How well do first-principles methods describe Ag2Mo3Te3O16 (C2)?

Band gap
- calculated, GW (G₀W₀@r2SCAN): 3.52 eV
- calculated, HSE06 hybrid DFT: 3.30 eV
- calculated, DFT (PBEsol): 1.58 eV
- calculated, DFT-LDA: 1.72 eV
- calculated, r2SCAN meta-GGA: 2.18 eV
- calculated, DD-RSH-CAM+SOC: 4.34 eV
- calculated, SG4: 1.90 eV
- experiment: 2.85 eV

Volume
- calculated, SevenNet-l3i5 (machine-learned potential): 14.94 Å³/atom
- calculated, r2SCAN meta-GGA: 14.27 Å³/atom
- calculated, DFT (PBEsol): 13.74 Å³/atom
- experiment: 14.22 Å³/atom (293 K, diffraction)